Q: What does HSE06 give for Tl3SbTe3 [P1]?
A: The computed band-gap energy is 0.81 eV.

Task: estimate the GW (G₀W₀@r²SCAN) result for KGeClF2 [P21/m] (start: r²SCAN).
Answer: computed band-gap energy 6.24 eV

Task: estimate the r²SCAN+rVV10 result for SrAc2Te2Se [Immm].
Answer: computed band-gap energy 0.00 eV

Task: estimate the HSE06 result for GeSiP2 [P3m1].
Answer: computed band-gap energy 0.77 eV

Task: estimate the HSE06 result for chromium trioxide [Ama2].
Answer: computed band-gap energy 3.41 eV
When it is measured, the optical gap is 2.0 eV.

Q: What does r2SCAN give for TiBeB [P63/mmc] (spin polarization neglected)?
A: The computed band-gap energy is 0.00 eV.

Q: What does HSE06 give for hexagonal BaZrSe3 [P63/mmc]?
A: The computed band-gap energy is 0.07 eV.

Task: estimate the HSE06 result for ScTeI [Pmmn].
Answer: computed band-gap energy 1.29 eV

Q: What does r2SCAN give for La3Ga2AlH18 [P-3]?
A: The computed band-gap energy is 2.24 eV.

Q: What does r²SCAN+rVV10 give for Cs4BeN2 [R-3m] (spin polarization neglected)?
A: The computed band-gap energy is 0.82 eV.

Q: What does G0W0 with spin-orbit coupling give for CaZn2As2 [P-3m1]?
A: The computed band-gap energy is 1.34 eV.

Q: What does HSE06 give for Ba2GeI6 [P-3]?
A: The computed band-gap energy is 2.97 eV.

Q: What does HSE06 give for Ba2MgTeO6 [Fm-3m]?
A: The computed band-gap energy is 3.94 eV.

Task: estimate the HSE06 result for α-As2Te3 [C2/m].
Answer: computed band-gap energy 0.63 eV
Experimentally, it has a band gap of 1.0 eV (monoclinic, 0 K).

Task: estimate the r2SCAN result for Cs3TlF6 [Fm-3m].
Answer: computed band-gap energy 4.39 eV

Q: What does HSE06 give for Ca2LuBiO6 [R-3]?
A: The computed band-gap energy is 3.71 eV.

Q: What does HSE06 give for Fe2P-type barium chloride?
A: The computed band-gap energy is 5.84 eV.

Q: What does PBEsol give for Li3Al3(BO3)4 [I-43d]?
A: The computed band-gap energy is 4.90 eV.

Q: What does rev-vdW-DF2 give for ZrGeTe [P4/nmm]?
A: The computed band-gap energy is 0.00 eV.
Measurements on it find a band gap of 0 eV (tetragonal ZrSiS-type (PbFCl-type), metallic, no gap).

Q: What does HSE06+D3 give for CuScTe2 [P2/m]?
A: The computed band-gap energy is 0.31 eV.

Q: What does r2SCAN give for La2Hg6Cd8Zn3 [R-3m]?
A: The computed band-gap energy is 0.00 eV.

Q: What does HSE06 give for ZnCrF8 [R-3]?
A: The computed band-gap energy is 1.47 eV.

Q: What does r²SCAN+rVV10 give for Cr2Se2IBr [Ama2]?
A: The computed band-gap energy is 0.11 eV.

Task: estimate the HSE06 result for lithium orthoniobate [P21/m].
Answer: computed band-gap energy 4.79 eV